Computed values

A neutral zirconium vacancy (next to 6 Pt, 5 Si and 4 Zr) in Pt4Si4TiZr3 (Pm) (supercell of 24 atoms) was studied in r2SCAN meta-GGA, where its density of electronic states g(E) within roughly 0.4 eV on either side of the Fermi level equals 0.469 states/eV per atom.
Nitrogen replacing carbon (next to 3 Cr and 3 Mo) in C3CrMoTa (P3m1) (+1% biaxial strain in the (0001) plane, 1/12 doping) was studied in DFT (PBE), where its density of electronic states g(E) within roughly 0.4 eV on either side of the Fermi level equals 0.452 states/eV per atom, its spin polarization ratio near the Fermi energy equals 13.68 %, its net spin magnetization integrated over the cell equals 7.961 μB and its largest single-site spin moment (m_max) equals 1.850 μB.
Within HSEsol, selenium replacing sulfur (site 1 of 5) in Mo4S5Te3 (P3m1) (1 out of 20) is found to have a calculated highest occupied to lowest unoccupied eigenvalue gap of 0.152 eV.
Within DFT-LDA, AsBiK2S6Sn (P3) is found to have a hole conductivity effective mass (directional harmonic mean) of 0.808 m₀, a G_Hill of 15.82 GPa, a VRH Young's modulus of 41.34 GPa, a maximum zone-centre vibrational frequency of the computational cell of 332.9 cm^-1, an excess enthalpy over a mechanical mixture of P-3 K2As2SnS6 and P-3 K2Bi2SnS6 of 18.52 meV/atom and a ν (Hill average) of 0.306.
Experimentally, WSeS (P3m1) has an optical gap of 1.84 eV (film, 1 layer, photoluminescence band centre). Within HSE06@PBE, WSeS (P-6m2) is found to have a calculated largest E_g near the Fermi energy of 1.154 eV and a calculated highest occupied to lowest unoccupied eigenvalue gap of 1.154 eV.
the Cd2MgS4Zn (11-20) surface (P3m1) (6.0 Å slab) was studied in PW91, where its E_vac − E_CBM equals 3.50 eV.
A neutral bismuth self-interstitial in Bi4S3Te3 (P-1) (30-atom supercell, referenced to the pure elements) was studied in PBEsol+D3 (remark: doubtful: it includes the strain energy of another functional's geometry), where its formation energy E_f equals 1.01 eV.
the CoRh (100) surface (Pmmn) (6.5 Å slab) was studied in optB88-vdW, where its total magnetic moment per atom equals 1.10 Bohr magnetons per atom.
Within DFT (PBEsol), CoNiSi (Pnma) is found to have an E_f of -0.58 eV per atom.
Within DFT-LDA, the (010) surface of CdZnSSe (Pmc21) (14.1 Å film) is found to have an ionization potential (IP) of 5.89 eV.
Within DFT (PBEsol), a neutral W-on-Nb antisite in NbW2CN2 (C2) (24-atom cell) is found to have a density of electronic states g(E) within roughly 0.4 eV on either side of the Fermi level of 0.318 states/eV per atom.
Within DFT (PBE), the Al4Ni (001) surface (I4/m) (5.8 Å slab) is found to have a γ_surf of 1.00 J/m^2.